r²SCAN predicts that a monoclinic Sc3Pt4Al7(001) slab (space group C2/m) has a work function Φ of 4.31 eV.

r²SCAN predicts that a cubic Mg3ZnN(100) slab (space group Pm-3m) (remark: on the Mg2N side of (100), N next to Mg, H to N) has a r2SCAN dissociative adsorption energy of NH3 (adjacent fragments) of -1.19 eV.

HSE predicts that defect chalcopyrite CdAl2Se4 has a calculated E_g of 3.08 eV. Measurements on it find a band gap of 3.08 eV (13 K, optical energy gap).

r²SCAN predicts that Nb3Be3C (space group Fd-3m) has a Wulff-shape surface energy Σγ_hkl A_hkl/ΣA_hkl of 2.30 J/m², a flatness of the Wulff polyhedron of 1, a Wulff shape elongation of 1, an equilibrium morphology sphericity of 0.96 and a formation energy ΔE_f for a 5 nm crystallite of -0.046 eV atom⁻¹.

r²SCAN predicts that monoclinic LuMoO4 (space group P2/c) has a total magnetic moment per atom of 0.00 μB/atom.

DFT-LDA gives GaHf6N3 (space group P21/m) a volumetric mass density of 13.46 g cm⁻³, an energy relative to competing phases of 82 meV per atom and a DOS at the Fermi level of 0.53 per eV per atom.

the study of adsorption in HSE06+D4 (starting from r²SCAN's structures) predicts that a tetragonal MgZrBi(111) slab (space group P4/nmm) has an E_ads of CO (HSE06+D4) of -1.621 eV.

r²SCAN predicts that perovskite CaMoO3 has a volumetric mass density of 5.16 g cm⁻³, an E_coh per atom of 5.86 eV atom⁻¹ and a DOS at the Fermi level of 0.251 per eV per atom. In the lab, it shows a density of 5.171 g/cm³ (perovskite type, X-ray cell volume).